DFT results

Calculations on NiW(110) in P4/mmm, no. 123 (5.6 Å thick) with LDA yield an average DOS within approximately ±0.2 eV of the Fermi level of 1.212 states/eV per atom.
Calculations on VRuO4 in P21/c, no. 14 with r2SCAN yield an average DOS within approximately ±0.4 eV of the Fermi level of 0.785 states/eV per atom.
Calculations on Ge3Si3N8 in Pm, no. 6 with B3LYP yield a computed largest energy gap near the Fermi level of 5.195 eV and a computed HOMO-LUMO energy gap ΔEHL of 5.195 eV.
Calculations on SnNiAg2(100) in P4/nmm, no. 129 (6.3 Å thick) with PBEsol yield an electron work function of 4.57 eV.
Calculations on the (110) surface of 3C-SiC in F-43m (13.9 Å film, hydrogen-capped) with vdW-DF (remark: doubtful: it includes the strain energy of another functional's geometry) yield a surface energy referenced to the bulk and molecular H2 of -0.053 J m-2.
With PBEsol, we obtain for Pt3V(111) in Pm-3m, no. 221 (11.3 Å thick) an electron work function of 5.33 eV.
With PET-OMat-S (machine-learned potential), we obtain for MoTaCN(11-20) in P3m1, no. 156 (4.4 Å thick) an E_surf of 2.38 J m-2.
Calculations on D03 NiFe3(110) (4.0 Å thick) with PET-OMat-S (machine-learned potential) yield an E_surf of 2.15 J m-2.
Calculations on tetragonal rutile VO2(001) (5.6 Å thick) with PBEsol yield a mean NN distance of 1.775 angstrom, a slab thickness between the outermost nuclei of 4.412 angstrom and a shortest interatomic distance of 1.741 angstrom.
Calculations on the neutral point defect V_Sn in SnTaS4 in P-3m1, no. 164 (supercell of 24 atoms) with r2SCAN+D3(BJ) yield a mean radial displacement of the defect's first coordination shell (positive outward) of 0.020 angstrom and a maximum atomic displacement in the host lattice of 0.021 angstrom.
Calculations on LaNaO2(110) in I41/amd, no. 141 (5.1 Å thick) with PBE+rVV10L yield an ionization potential (IP) of 3.09 eV.
When MnSr2O4 (I4/mmm) is measured, the ordered moment is 2.42 μB (K2NiF4 type, for Mn, along c, neutron diffraction). Calculations on Ruddlesden-Popper MnSr2O4 with r2SCAN yield a maximum spin magnetic moment on a single atom of 2.731 μB.
Calculations on a two-dimensional crystal of Nb2SSe3 with PBEsol yield a unit-cell parameter a of 3.383 angstrom, a length of lattice vector b of 5.877 angstrom, a mean NN distance of 2.512 angstrom, an out-of-plane distance between the outermost atoms of 3.401 angstrom and a Se–neighbour distance averaged over the 3 closest atoms of 2.593 angstrom.
Calculations on the neutral point defect V_Te (next to 3 Al) in a sheet of Al3Ga2InTe6 (supercell of 36 atoms) with r2SCAN (remark: doubtful) yield an ionization potential (IP) of 5.14 eV.
With r2SCAN, we obtain for the (100) surface of WGe2 in I4/mmm (6.6 Å film) an average DOS within approximately ±0.2 eV of the Fermi level of 0.726 states/eV per atom.
In the lab, the (110) surface of ZnS (F-43m) shows an electron affinity of 3.8 eV ((110) face, photoemission ionisation energy minus band gap). With PBEsol+D3, we obtain for the (110) surface of zinc-blende ZnS in F-43m (7.7 Å film) an EA of 3.38 eV.